Relaxed structures from a DFT study of interstitial Co in As2Se3 (C2/m)

They can include metastable forms and reference structures, such as a clean host or a free molecule. Learned potentials proposed many of the starting structures, and made any amorphous part.

A periodic cell (As20CoSe30, charge +3), relaxed in r2SCAN+rVV10 with forces of up to 0.11 eV/Å left:
51
Lattice="-0.8078 0 9.4708 6.8407 -9.333 0.0162 6.8407 9.333 0.0162" pbc="T T T"
Se 5.034 -5.62 0.347
Se 5.033 -1.846 0.346
Se 11.854 0.021 0.307
Se 5.013 1.846 0.291
Se 4.942 5.6 0.622
As 9.363 -3.729 1.12
As 2.739 -1.933 1.262
As 9.37 0.136 1.339
As 2.525 1.737 1.321
As 9.582 3.802 1.281
Se 7.062 -7.473 2.666
Se 7.057 0.007 2.665
Se 7.01 3.969 2.732
Se 7.008 7.23 2.739
Se 7.096 -3.732 2.955
Se 10.457 -1.884 3.109
Se 3.62 3.741 3.1
Co 5.094 5.597 3.074
Se 3.587 -3.734 3.158
Se 3.245 0.016 3.269
Se 10.084 1.85 3.29
As 0.967 0.044 4.04
As 7.799 1.825 4.054
As 8.237 5.598 4.17
As 8.286 -5.435 4.257
As 8.282 -2.029 4.252
As 4.872 -5.6 5.377
As 4.873 -1.866 5.38
As 11.684 0.003 5.402
As 4.844 1.864 5.388
As 4.893 5.6 5.378
Se 9.351 -3.731 6.022
Se 2.645 -1.87 6.287
Se 9.485 3.734 6.303
Se 9.458 -0.061 6.394
Se 2.617 1.927 6.376
Se 5.832 -3.733 6.735
Se 5.876 3.768 6.656
Se 5.877 7.431 6.655
Se 5.792 -7.482 6.786
Se 5.795 0.015 6.791
As 3.356 -3.733 8.042
As 3.423 -0.03 8.205
As 10.261 1.896 8.221
As 10.167 -1.683 8.265
As 3.323 3.55 8.253
Se 7.834 -5.64 9.1
Se 7.836 -1.828 9.098
Se 7.889 5.597 9.133
Se 1.01 -0.044 9.168
Se 7.848 1.91 9.186

A periodic cell (As20CoSe30, charge +3, atomic moments summing to 2 μB), relaxed in r2SCAN+rVV10 with forces of up to 0.10 eV/Å left:
51
Lattice="-0.8078 0 9.4708 6.8407 -9.333 0.0162 6.8407 9.333 0.0162" pbc="T T T"
Co 6.841 -3.733 0.02
Se 5.071 -5.511 0.227
Se 5.081 -1.964 0.229
Se 11.86 0.051 0.317
Se 5.02 1.826 0.303
Se 5.076 5.603 0.324
As 2.665 -1.935 1.313
As 9.509 3.798 1.337
As 9.643 -3.728 1.426
As 9.54 0.11 1.38
As 2.698 1.753 1.36
Se 7.07 -7.505 2.664
Se 7.033 -3.723 2.662
Se 7.069 0.038 2.666
Se 7.122 3.759 2.681
Se 7.13 7.439 2.675
Se 3.471 -3.733 3.133
Se 3.433 0.012 3.154
Se 10.272 1.858 3.179
Se 10.245 -1.853 3.321
Se 3.402 3.713 3.302
As 7.975 -5.639 4.031
As 7.978 -1.823 4.039
As 1.179 -0.022 4.036
As 8.012 1.886 4.051
As 8.112 5.599 4.126
As 4.759 5.601 5.378
As 4.898 -5.644 5.468
As 4.9 -1.829 5.476
As 11.703 -0.019 5.47
As 4.855 1.888 5.453
Se 2.632 -1.848 6.189
Se 9.472 3.719 6.202
Se 9.445 0.009 6.345
Se 2.6 1.853 6.335
Se 9.402 -3.734 6.373
Se 5.809 -7.505 6.839
Se 5.842 -3.744 6.846
Se 5.804 0.039 6.842
Se 5.742 3.76 6.832
Se 5.752 7.44 6.823
As 3.233 -3.74 8.078
As 3.337 0.113 8.128
As 10.177 1.756 8.142
As 10.209 -1.931 8.185
As 3.368 3.801 8.176
Se 1.014 0.04 9.186
Se 7.858 1.815 9.205
Se 7.8 5.595 9.181
Se 7.792 -5.502 9.277
Se 7.804 -1.956 9.28

A periodic cell (As20CoSe30, charge +3, atomic moments summing to 3.5 μB), relaxed in r2SCAN+rVV10 with forces of up to 0.15 eV/Å left:
51
Lattice="-0.8078 0 9.4708 6.8407 -9.333 0.0162 6.8407 9.333 0.0162" pbc="T T T"
Se 11.872 0.055 0.339
Se 5.027 1.817 0.321
Se 5.095 5.602 0.304
Se 5.017 -5.569 0.377
Se 5.022 -1.893 0.385
As 9.504 -3.735 1.061
As 2.699 -1.926 1.286
As 9.534 3.791 1.304
As 9.523 0.128 1.369
As 2.677 1.74 1.352
Se 7.073 -7.42 2.727
Se 7.079 -0.05 2.735
Se 6.981 3.822 2.683
Se 6.981 7.371 2.677
Se 7.194 -3.73 2.763
Co 4.716 5.606 2.815
Se 3.413 -3.732 3.169
Se 3.307 -0.036 3.241
Se 10.152 1.901 3.265
Se 3.541 3.549 3.336
Se 10.385 -1.683 3.354
As 1.045 -0.006 4.037
As 7.889 1.868 4.061
As 8.033 5.599 4.094
As 8.099 -5.56 4.152
As 8.105 -1.911 4.16
As 4.859 1.822 5.442
As 4.933 -5.59 5.48
As 4.93 -1.874 5.482
As 11.698 0.047 5.461
As 4.817 5.6 5.472
Se 9.421 -3.733 6.286
Se 2.663 -1.871 6.29
Se 9.505 3.75 6.306
Se 9.454 0.039 6.394
Se 2.613 1.823 6.384
Se 5.812 3.697 6.77
Se 5.809 7.501 6.773
Se 5.824 -7.441 6.878
Se 5.851 -3.73 6.862
Se 5.822 -0.022 6.878
As 3.355 -3.734 8.141
As 10.222 -1.723 8.178
As 3.383 -0.066 8.219
As 10.225 1.929 8.231
As 3.376 3.589 8.157
Se 7.847 5.594 9.15
Se 7.869 -5.613 9.189
Se 7.873 -1.852 9.196
Se 1.013 -0.014 9.181
Se 7.853 1.875 9.201

A periodic cell (As20CoSe30, charge +1, atomic moments summing to 1.9 μB), relaxed in r2SCAN+rVV10 with forces of up to 0.13 eV/Å left:
51
Lattice="-0.8078 0 9.4708 6.8407 -9.333 0.0162 6.8407 9.333 0.0162" pbc="T T T"
Se 5.063 -5.606 0.31
Se 5.062 -1.858 0.309
Se 11.857 0.009 0.33
Se 5.015 1.859 0.314
Se 5.012 5.6 0.447
As 9.476 -3.73 1.208
As 2.763 -1.885 1.266
As 9.492 0.052 1.319
As 2.647 1.817 1.304
As 9.604 3.757 1.282
Se 7.071 -7.432 2.747
Se 7.069 -0.036 2.742
Se 7.065 3.867 2.713
Se 7.068 7.336 2.715
Se 7.082 -3.734 2.825
Co 5.146 5.596 3.137
Se 3.562 -3.735 3.185
Se 10.346 -1.817 3.169
Se 3.362 0.008 3.235
Se 3.506 3.679 3.157
Se 10.196 1.856 3.257
As 1.108 0.005 4.047
As 7.94 1.858 4.06
As 8.185 5.6 4.118
As 8.134 -5.547 4.158
As 8.132 -1.922 4.153
As 4.852 -5.605 5.38
As 4.853 -1.86 5.383
As 11.717 0.006 5.444
As 4.876 1.864 5.431
As 4.919 5.601 5.476
Se 9.476 -3.731 6.197
Se 2.626 -1.869 6.29
Se 9.473 -0.012 6.348
Se 2.632 1.878 6.329
Se 9.467 3.735 6.306
Se 5.841 -3.734 6.718
Se 5.834 -7.464 6.783
Se 5.831 -0.004 6.789
Se 5.862 3.713 6.796
Se 5.863 7.489 6.794
As 3.374 -3.734 8.088
As 10.2 -1.788 8.211
As 3.397 -0.017 8.175
As 10.24 1.884 8.19
As 3.358 3.657 8.202
Se 7.853 -5.624 9.13
Se 7.855 -1.844 9.128
Se 1.035 -0.037 9.154
Se 7.879 1.902 9.168
Se 7.912 5.597 9.152

A periodic cell (As20CoSe30, charge -1), relaxed in r2SCAN+rVV10 with forces of up to 0.14 eV/Å left:
51
Lattice="-0.8078 0 9.4708 6.8407 -9.333 0.0162 6.8407 9.333 0.0162" pbc="T T T"
Se 5.051 5.649 0.25
Se 4.985 -5.578 0.305
Se 11.869 0.007 0.286
Se 5.008 1.85 0.317
Se 4.978 -1.868 0.397
As 9.545 -3.675 1.193
As 9.529 0.008 1.19
As 2.662 1.878 1.234
As 2.732 -1.898 1.347
As 9.502 3.706 1.338
Se 7.069 -7.441 2.733
Se 7.065 -3.697 2.767
Se 7.064 -0.044 2.811
Se 7.067 3.74 2.769
Se 6.991 7.463 2.922
Se 10.294 -1.833 3.125
Se 3.451 -3.729 3.161
Se 3.453 0.016 3.182
Se 10.283 1.878 3.215
Se 3.457 3.713 3.201
As 8.028 -5.576 4.064
As 1.256 0.061 4.12
As 8.063 1.845 4.101
As 8.021 -1.877 4.172
As 8.071 5.587 4.163
Co 5.242 7.25 4.477
As 4.636 5.253 5.062
As 11.652 0.016 5.323
As 4.835 -1.847 5.447
As 4.939 -5.553 5.492
As 4.932 1.808 5.484
Se 9.404 -3.771 6.332
Se 2.563 -1.833 6.26
Se 9.408 0.003 6.29
Se 2.656 1.867 6.307
Se 9.479 3.765 6.312
Se 5.854 7.647 6.728
Se 5.841 3.667 6.773
Se 5.847 -7.278 6.872
Se 5.778 -3.652 6.869
Se 5.802 -0.051 6.882
As 10.339 -1.871 7.993
As 10.239 1.863 8.146
As 3.396 3.758 8.13
As 3.292 -3.767 8.185
As 3.319 0.025 8.202
Se 7.874 -5.595 9.083
Se 7.85 1.886 9.116
Se 7.807 -1.868 9.195
Se 0.991 0.034 9.173
Se 7.816 5.605 9.206

A periodic cell (As20CoSe30, charge -1, atomic moments summing to 1.8 μB), relaxed in r2SCAN+rVV10:
51
Lattice="-0.8078 0 9.4708 6.8407 -9.333 0.0162 6.8407 9.333 0.0162" pbc="T T T"
Se 5 -5.607 0.339
Se 5.003 -1.862 0.345
Se 11.809 -0.027 0.317
Se 4.968 1.902 0.31
Co 8.573 -3.743 0.824
As 9.427 0.006 1.177
As 2.589 1.86 1.162
As 2.693 -1.861 1.325
As 9.53 3.726 1.341
As 10.533 -3.742 2.022
Se 7.055 -3.735 2.56
Se 6.929 -7.504 2.651
Se 6.937 0.035 2.66
Se 7.017 3.761 2.74
Se 7.015 7.439 2.734
Se 3.423 -3.731 3.216
Se 3.36 -0.019 3.179
Se 10.206 1.887 3.194
Se 10.095 -1.786 3.479
Se 3.241 3.643 3.475
As 1.128 -0.008 4.029
As 7.728 -5.657 4.072
As 7.742 -1.817 4.072
As 7.979 1.873 4.054
As 8.026 5.601 4.111
As 4.785 -5.586 5.426
As 4.796 -1.874 5.431
As 11.594 0.04 5.359
As 4.759 1.83 5.351
As 4.745 5.601 5.363
Se 9.35 -3.734 6.333
Se 2.566 -1.876 6.316
Se 9.382 0.069 6.279
Se 2.548 1.8 6.277
Se 9.398 3.753 6.329
Se 5.752 3.703 6.666
Se 5.75 7.5 6.661
Se 5.752 -7.475 6.79
Se 5.808 -3.733 6.755
Se 5.764 0.01 6.794
As 10.162 -1.924 8.103
As 3.353 0.042 8.139
As 3.32 3.787 8.092
As 3.349 -3.733 8.21
As 10.191 1.824 8.154
Se 7.768 -5.71 9.04
Se 7.771 -1.769 9.049
Se 0.982 -0.007 9.16
Se 7.816 1.871 9.182
Se 7.884 5.601 9.15
Se 4.558 5.609 9.341

A periodic cell (As20CoSe30, atomic moments summing to 1.1 μB), relaxed in r2SCAN+rVV10 with forces of up to 0.12 eV/Å left:
51
Lattice="-0.8078 0 9.4708 6.8407 -9.333 0.0162 6.8407 9.333 0.0162" pbc="T T T"
Se 4.966 -5.56 0.324
Se 11.865 0.029 0.313
Se 4.989 1.839 0.318
Se 5.053 5.625 0.266
Se 4.931 -1.867 0.386
As 9.556 -3.718 1.185
As 9.533 0.049 1.213
As 2.634 1.861 1.228
As 2.685 -1.889 1.33
As 9.477 3.731 1.341
Se 7.053 -7.445 2.723
Se 7.079 -3.692 2.728
Se 7.072 -0.049 2.764
Se 7.051 3.734 2.765
Se 6.954 7.451 2.932
Se 10.286 -1.838 3.113
Se 3.453 3.699 3.14
Se 3.417 -3.725 3.162
Se 3.407 0.005 3.166
Se 10.269 1.867 3.167
As 8.029 -5.573 4.032
As 8.066 -1.881 4.121
As 1.221 0.063 4.119
As 8.046 1.832 4.073
As 8.062 5.572 4.159
Co 5.178 7.255 4.633
As 4.675 5.139 5.099
As 4.825 -1.855 5.436
As 4.937 -5.524 5.497
As 11.739 0.14 5.472
As 4.947 1.766 5.497
Se 9.454 -3.783 6.284
Se 2.562 -1.838 6.252
Se 9.46 0.033 6.3
Se 2.661 1.861 6.282
Se 9.479 3.758 6.291
Se 5.798 -3.65 6.845
Se 5.864 3.622 6.807
Se 5.934 7.737 6.809
Se 5.87 -7.247 6.924
Se 5.819 -0.082 6.871
As 10.321 -1.842 8.077
As 3.403 3.723 8.136
As 3.269 -3.753 8.174
As 3.302 0.015 8.179
As 10.214 1.906 8.178
Se 7.872 -5.598 9.074
Se 7.921 -1.873 9.087
Se 0.983 0.025 9.138
Se 7.842 1.89 9.13
Se 7.804 5.601 9.164

A periodic cell (As20CoSe30, atomic moments summing to 2.5 μB), relaxed in r2SCAN+rVV10 with forces of up to 0.15 eV/Å left:
51
Lattice="-0.8078 0 9.4708 6.8407 -9.333 0.0162 6.8407 9.333 0.0162" pbc="T T T"
Se 5.032 -5.602 0.348
Se 5.033 -1.862 0.349
Se 5.027 1.853 0.337
Se 11.869 0.016 0.35
Se 5.026 5.601 0.387
As 9.503 -3.732 1.145
As 2.732 -1.895 1.307
As 9.533 0.037 1.298
As 2.691 1.832 1.282
As 9.573 3.766 1.322
Se 7.053 -7.382 2.715
Se 7.083 -3.732 2.732
Se 7.055 -0.085 2.718
Se 7.029 3.909 2.745
Se 7.028 7.29 2.743
Se 3.515 -3.732 3.164
Se 10.334 -1.829 3.182
Se 3.323 0.01 3.233
Se 10.166 1.856 3.249
Se 3.49 3.693 3.165
Co 5.122 5.597 3.192
As 1.06 0.076 4.014
As 7.902 1.79 4.034
As 8.07 -5.542 4.075
As 8.074 -1.925 4.077
As 8.123 5.6 4.129
As 4.903 -5.599 5.44
As 4.902 -1.867 5.441
As 4.903 1.826 5.446
As 11.741 0.039 5.459
As 4.972 5.599 5.521
Se 9.553 -3.732 6.266
Se 2.652 -1.867 6.301
Se 9.487 0.003 6.331
Se 2.649 1.863 6.315
Se 9.494 3.737 6.315
Se 5.853 -7.432 6.803
Se 5.858 -3.732 6.767
Se 5.854 -0.035 6.806
Se 5.886 3.655 6.796
Se 5.884 7.546 6.795
As 3.338 -3.733 8.107
As 3.391 3.67 8.146
As 10.23 -1.807 8.162
As 3.387 -0.028 8.202
As 10.228 1.893 8.216
Se 7.879 -5.623 9.095
Se 7.879 -1.847 9.094
Se 1.042 -0.011 9.144
Se 7.893 5.599 9.141
Se 7.883 1.877 9.162

A periodic cell (As20CoSe30, charge +2, atomic moments summing to 1 μB), relaxed in r2SCAN+rVV10:
51
Lattice="-0.8078 0 9.4708 6.8407 -9.333 0.0162 6.8407 9.333 0.0162" pbc="T T T"
Se 5.058 -5.606 0.323
Se 5.057 -1.859 0.325
Se 11.85 0.011 0.316
Se 5.01 1.856 0.3
Se 4.962 5.602 0.614
As 9.405 -3.728 1.194
As 2.748 -1.913 1.264
As 2.561 1.771 1.345
As 9.59 3.78 1.279
As 9.409 0.096 1.36
Se 7.066 -7.477 2.686
Se 7.061 0.009 2.682
Se 7.054 3.895 2.711
Se 7.051 7.294 2.712
Se 7.065 -3.733 2.906
Se 10.351 -1.829 3.141
Se 3.524 3.697 3.13
Co 5.092 5.601 3.064
Se 3.57 -3.734 3.184
Se 3.302 0.014 3.254
Se 10.146 1.849 3.272
As 1.024 0.012 4.037
As 7.865 1.854 4.051
As 8.204 5.596 4.137
As 8.196 -5.476 4.225
As 8.176 -1.973 4.211
As 4.871 -5.605 5.378
As 4.87 -1.86 5.383
As 11.686 0.001 5.405
As 4.846 1.867 5.392
As 4.848 5.598 5.358
Se 9.353 -3.731 6.032
Se 2.645 -1.865 6.282
Se 9.487 3.731 6.297
Se 9.459 -0.058 6.401
Se 2.618 1.925 6.384
Se 5.83 -3.734 6.736
Se 5.862 3.776 6.653
Se 5.861 7.422 6.653
Se 5.808 -7.493 6.773
Se 5.806 0.023 6.781
As 3.367 -3.734 8.064
As 3.405 -0.034 8.207
As 10.244 1.902 8.221
As 3.312 3.57 8.247
As 10.156 -1.704 8.26
Se 7.838 -5.633 9.131
Se 7.84 -1.837 9.129
Se 1.017 -0.061 9.158
Se 7.861 1.929 9.17
Se 7.902 5.598 9.15

A periodic cell (As20CoSe30, charge +2, atomic moments summing to 2.7 μB), relaxed in r2SCAN+rVV10 with forces of up to 0.15 eV/Å left:
51
Lattice="-0.8078 0 9.4708 6.8407 -9.333 0.0162 6.8407 9.333 0.0162" pbc="T T T"
Se 5.049 -5.596 0.328
Se 5.062 -1.863 0.324
Se 11.843 0.019 0.323
Se 4.999 1.851 0.302
Se 4.985 5.606 0.422
As 9.417 -3.765 1.075
As 2.76 -1.903 1.271
As 9.479 0.099 1.344
As 2.636 1.773 1.304
As 9.591 3.779 1.291
Se 7.054 -7.428 2.72
Se 7.065 -0.032 2.744
Se 7.056 3.881 2.725
Se 7.068 7.345 2.707
Se 7.071 -3.719 2.819
Co 5.033 5.594 2.961
Se 3.551 -3.728 3.179
Se 10.361 -1.783 3.228
Se 3.336 0.019 3.231
Se 3.496 3.652 3.208
Se 10.17 1.862 3.261
As 1.076 0.017 4.034
As 8.093 -5.536 4.132
As 7.91 1.854 4.068
As 8.193 5.62 4.139
As 8.129 -1.943 4.174
As 4.875 -5.606 5.414
As 4.877 -1.87 5.41
As 11.686 0.008 5.43
As 4.854 1.854 5.414
As 4.825 5.59 5.485
Se 9.389 -3.733 6.203
Se 2.632 -1.865 6.283
Se 2.603 1.862 6.338
Se 9.473 3.741 6.308
Se 9.438 0.01 6.359
Se 5.826 7.467 6.745
Se 5.823 -7.473 6.8
Se 5.843 -3.736 6.755
Se 5.824 0.002 6.8
Se 5.82 3.72 6.766
As 3.36 -3.74 8.087
As 10.16 -1.733 8.189
As 3.406 -0.046 8.188
As 10.241 1.899 8.208
As 3.317 3.59 8.159
Se 7.811 -5.648 9.086
Se 7.833 -1.831 9.122
Se 1.029 -0.045 9.163
Se 7.868 1.907 9.192
Se 7.894 5.602 9.152

A periodic cell (As20CoSe30, charge +3), relaxed in r2SCAN+rVV10:
51
Lattice="-0.8078 0 9.4708 6.8407 -9.333 0.0162 6.8407 9.333 0.0162" pbc="T T T"
Co 6.841 -3.733 0.02
Se 5.139 -5.451 0.218
Se 5.137 -2.018 0.219
Se 11.855 0.034 0.31
Se 5.015 1.834 0.295
Se 5.073 5.599 0.282
As 2.706 -1.948 1.344
As 9.644 -3.733 1.382
As 9.534 0.12 1.369
As 2.692 1.748 1.353
As 9.553 3.819 1.365
Se 7.005 -3.735 2.47
Se 7.054 -7.544 2.659
Se 7.054 0.076 2.656
Se 7.19 3.76 2.671
Se 7.19 7.441 2.669
Se 3.451 0.038 3.144
Se 3.497 -3.732 3.15
Se 10.292 1.828 3.162
Se 10.216 -1.859 3.326
Se 3.378 3.722 3.306
As 7.941 -5.636 3.946
As 7.938 -1.831 3.945
As 1.204 -0.016 4.056
As 8.042 1.882 4.068
As 8.141 5.6 4.148
As 11.671 -0.014 5.45
As 4.83 1.881 5.434
As 4.73 5.601 5.352
As 4.937 -5.636 5.561
As 4.936 -1.831 5.563
Se 2.657 -1.858 6.185
Se 9.499 3.726 6.198
Se 2.584 1.826 6.346
Se 9.378 -3.735 6.357
Se 9.424 0.04 6.362
Se 5.822 -7.544 6.849
Se 5.822 0.077 6.849
Se 5.68 3.759 6.836
Se 5.682 7.44 6.833
Se 5.871 -3.733 7.039
As 3.232 -3.733 8.121
As 3.343 0.118 8.137
As 3.328 3.814 8.144
As 10.168 -1.95 8.158
As 10.182 1.747 8.152
Se 1.019 0.031 9.196
Se 7.863 1.832 9.213
Se 7.803 5.598 9.222
Se 7.738 -5.448 9.288
Se 7.738 -2.016 9.29

A periodic cell (As20CoSe30, charge +2, atomic moments summing to 1 μB), relaxed in r2SCAN+rVV10 with forces of up to 0.17 eV/Å left:
51
Lattice="-0.8078 0 9.4708 6.8407 -9.333 0.0162 6.8407 9.333 0.0162" pbc="T T T"
Se 4.99 -5.566 0.268
Se 4.993 -1.846 0.253
Se 4.987 1.876 0.272
Se 11.763 0.067 0.37
Se 4.916 5.569 0.357
As 2.479 -1.851 1.132
As 2.649 1.953 1.24
As 9.488 3.686 1.247
As 9.407 -3.658 1.351
As 9.419 -0.033 1.353
Se 7.162 7.48 2.69
Se 6.934 -3.54 2.807
Se 6.942 -0.132 2.812
Se 7.176 -7.54 2.904
Se 7.18 3.836 2.896
Se 3.608 -3.683 3.051
Co 5.135 -1.843 3.141
Se 10.288 -1.846 3.094
Se 3.606 -0.015 3.057
Se 3.495 3.742 3.139
Se 10.334 1.893 3.152
As 8.05 -1.843 4.12
As 1.377 -0.106 4.131
As 8.224 5.732 4.149
As 8.263 -5.851 4.346
As 8.254 2.136 4.33
As 4.858 -5.605 5.302
As 4.852 1.912 5.296
As 11.727 -0.006 5.425
As 4.886 5.644 5.407
As 4.929 -1.845 5.488
Se 2.534 1.885 6.089
Se 9.386 3.75 6.11
Se 2.636 -1.848 6.167
Se 9.477 -3.69 6.308
Se 9.479 -0.005 6.313
Se 5.782 -7.436 6.744
Se 5.779 3.739 6.741
Se 5.794 -3.815 6.779
Se 5.79 0.125 6.774
Se 5.834 7.485 6.795
As 3.348 -3.721 8.212
As 10.158 -1.85 8.188
As 3.345 0.017 8.226
As 10.143 1.813 8.176
As 3.299 3.824 8.16
Se 7.831 -1.849 9.134
Se 0.956 0.03 9.09
Se 7.805 1.915 9.145
Se 7.799 5.604 9.102
Se 7.802 -5.613 9.152

A periodic cell (As20CoSe30, charge +1, atomic moments summing to 1.9 μB), relaxed in r2SCAN+rVV10 with forces of up to 0.16 eV/Å left:
51
Lattice="-0.8078 0 9.4708 6.8407 -9.333 0.0162 6.8407 9.333 0.0162" pbc="T T T"
Se 5.114 -1.819 0.202
Se 4.981 -5.603 0.269
Se 11.832 0.018 0.322
Se 5.028 1.883 0.279
Se 5.063 5.576 0.262
As 9.488 3.863 0.923
As 2.809 -1.738 1.232
As 2.665 1.845 1.21
As 9.575 -3.806 1.391
As 9.509 -0.033 1.363
Se 7.074 7.406 2.617
Se 7.076 -7.503 2.714
Se 7.224 -3.774 2.706
Se 7.109 -0.058 2.857
Se 6.914 3.652 2.901
Se 4.131 -3.655 3.204
Se 10.38 -1.848 3.182
Se 3.444 -0.06 3.151
Se 3.503 3.701 3.191
Se 10.26 1.86 3.325
Co 9.317 4.15 3.309
As 1.166 -0.074 3.986
As 8.121 -5.674 4.095
As 8.167 -1.92 4.141
As 7.655 5.577 4.168
As 8.082 1.701 4.322
As 4.775 -2.105 5.102
As 4.952 -5.675 5.365
As 4.811 5.604 5.438
As 11.634 -0.009 5.452
As 4.947 1.86 5.483
Se 9.505 3.769 6.141
Se 2.64 -1.906 6.203
Se 2.654 1.851 6.211
Se 9.394 -3.729 6.338
Se 9.365 -0.024 6.308
Se 5.86 -3.779 6.645
Se 5.77 3.8 6.843
Se 5.753 7.477 6.797
Se 5.763 -7.565 6.903
Se 5.839 0.13 6.923
As 3.404 -3.646 7.95
As 3.575 0.037 8.072
As 3.345 3.72 8.134
As 10.153 -1.957 8.236
As 10.236 1.805 8.175
Se 7.897 5.667 8.912
Se 7.823 -5.614 9.22
Se 1.026 -0.048 9.207
Se 7.8 1.931 9.232
Se 7.834 -1.888 9.261

A periodic cell (As20CoSe30, charge +1, atomic moments summing to 1.9 μB), relaxed in r2SCAN+rVV10:
51
Lattice="-0.8078 0 9.4708 6.8407 -9.333 0.0162 6.8407 9.333 0.0162" pbc="T T T"
Se 5.037 -1.871 0.325
Se 5.009 1.888 0.282
Se 5.025 -5.596 0.357
Se 11.806 -0.057 0.354
Se 4.959 5.566 0.368
As 9.477 -3.783 1.325
As 2.726 -1.924 1.308
As 2.673 1.829 1.314
As 9.523 3.753 1.3
As 9.415 0.008 1.382
Se 6.997 3.888 2.593
Se 7.071 -7.565 2.657
Se 6.977 0.213 2.654
Se 7.06 7.484 2.651
Se 7.05 -3.848 2.891
Se 3.394 -3.736 3.197
Se 10.346 -1.941 3.197
Se 3.452 -0.015 3.207
Se 10.249 1.897 3.193
Se 3.419 3.671 3.162
As 1.195 -0.051 4.045
As 7.959 2.004 3.957
As 7.953 5.641 4.024
As 8.03 -5.784 4.099
As 8.315 -2.334 4.377
Co 7.546 -0.239 4.917
As 4.813 5.601 5.348
As 4.833 -5.647 5.417
As 4.792 -1.925 5.363
As 11.645 -0.018 5.354
As 4.754 1.888 5.356
Se 9.326 -3.783 6.186
Se 2.579 -1.903 6.312
Se 2.555 1.823 6.286
Se 9.449 3.716 6.348
Se 9.414 0.035 6.36
Se 5.837 -0.03 6.646
Se 5.796 -7.529 6.728
Se 5.815 -3.758 6.744
Se 5.726 3.771 6.745
Se 5.744 7.449 6.705
As 3.367 -3.759 8.142
As 3.282 -0.085 8.166
As 10.189 1.903 8.246
As 3.332 3.64 8.244
As 10.129 -1.845 8.276
Se 1.029 -0.05 9.114
Se 7.819 -5.65 9.21
Se 7.805 -1.86 9.221
Se 7.861 1.873 9.173
Se 7.88 5.605 9.153

A periodic cell (As20CoSe30, charge -1), relaxed in r2SCAN+rVV10 with forces of up to 0.11 eV/Å left:
51
Lattice="-0.8078 0 9.4708 6.8407 -9.333 0.0162 6.8407 9.333 0.0162" pbc="T T T"
Se 5.034 -5.591 0.258
Se 4.997 -1.789 0.348
Se 11.952 0.084 0.304
Se 4.987 1.811 0.274
Se 5.126 5.425 0.422
As 9.647 -3.705 1.274
As 2.623 -1.774 1.344
As 2.664 1.915 1.294
As 9.633 -0.044 1.356
As 9.34 3.777 1.543
Se 7.067 -3.739 2.639
Se 7.071 3.88 2.612
Se 7.018 7.581 2.643
Se 7.02 -7.42 2.688
Se 7.119 -0.081 2.934
Se 3.368 -3.68 3.212
Se 10.38 -1.857 3.176
Se 3.407 0.018 3.182
Se 3.408 3.741 3.225
Se 10.384 1.79 3.357
As 7.981 -5.535 4.023
As 1.15 0.066 4.043
As 7.909 5.655 3.997
As 8.139 -1.933 4.148
As 8.243 1.617 4.426
As 4.752 -1.873 5.407
As 4.715 1.846 5.374
As 5.01 5.497 5.394
As 4.82 -5.548 5.458
As 11.891 -0.096 5.529
Se 9.597 -3.676 6.269
Se 2.519 -1.898 6.268
Se 8.735 0.046 6.32
Se 2.497 1.878 6.283
Se 9.384 3.833 6.293
Se 5.843 3.596 6.75
Se 6.128 7.208 6.685
Se 5.779 -7.502 6.829
Se 5.78 -3.696 6.782
Se 5.62 -0.01 6.808
Co 10.741 0.471 7.381
As 10.49 -1.737 8.111
As 3.216 0.035 8.088
As 9.786 2.303 8.246
As 3.433 3.802 8.223
As 3.353 -3.617 8.325
Se 8.11 -1.82 9.1
Se 7.916 -5.56 9.154
Se 0.901 0.047 9.196
Se 7.657 1.937 9.343
Se 7.864 5.602 9.269

A periodic cell (As20CoSe30, charge -1), relaxed in r2SCAN+rVV10:
51
Lattice="-0.8078 0 9.4708 6.8407 -9.333 0.0162 6.8407 9.333 0.0162" pbc="T T T"
Se 5.129 -5.586 0.272
Se 5.049 -1.79 0.327
Se 11.861 -0.001 0.397
Se 4.915 1.925 0.43
Se 4.884 5.58 0.425
As 2.742 -1.925 1.218
As 9.651 3.773 1.182
As 9.536 0.011 1.273
As 2.591 1.829 1.392
As 9.318 -3.771 1.501
Se 7.022 7.37 2.634
Se 6.806 -3.486 2.684
Se 6.995 0.196 2.667
Se 7.077 3.752 2.668
Se 6.975 -7.638 2.822
Se 3.436 -3.672 3.168
Se 10.115 -1.84 3.216
Se 3.369 -0.004 3.182
Se 10.313 1.835 3.192
Se 3.21 3.777 3.232
As 7.824 -1.735 4.014
As 1.123 -0.167 4.036
As 8.043 1.94 4.032
As 8.021 5.588 4.012
As 7.969 -5.951 4.466
Co 6.448 -4.38 4.76
As 4.911 -5.938 5.031
As 5.042 -1.738 5.49
As 11.744 -0.164 5.471
As 4.823 1.944 5.471
As 4.847 5.592 5.493
Se 9.431 -3.672 6.332
Se 2.752 -1.84 6.288
Se 9.495 -0.001 6.319
Se 2.554 1.839 6.312
Se 9.667 3.782 6.269
Se 5.894 -7.634 6.679
Se 6.065 -3.486 6.827
Se 5.87 0.195 6.832
Se 5.793 3.756 6.833
Se 5.851 7.372 6.866
As 3.549 -3.774 8.002
As 10.281 1.826 8.106
As 3.333 0.007 8.227
As 10.129 -1.925 8.28
As 3.218 3.771 8.32
Se 1.008 -0.003 9.108
Se 7.956 1.924 9.07
Se 7.983 5.575 9.077
Se 7.74 -5.587 9.229
Se 7.824 -1.796 9.177
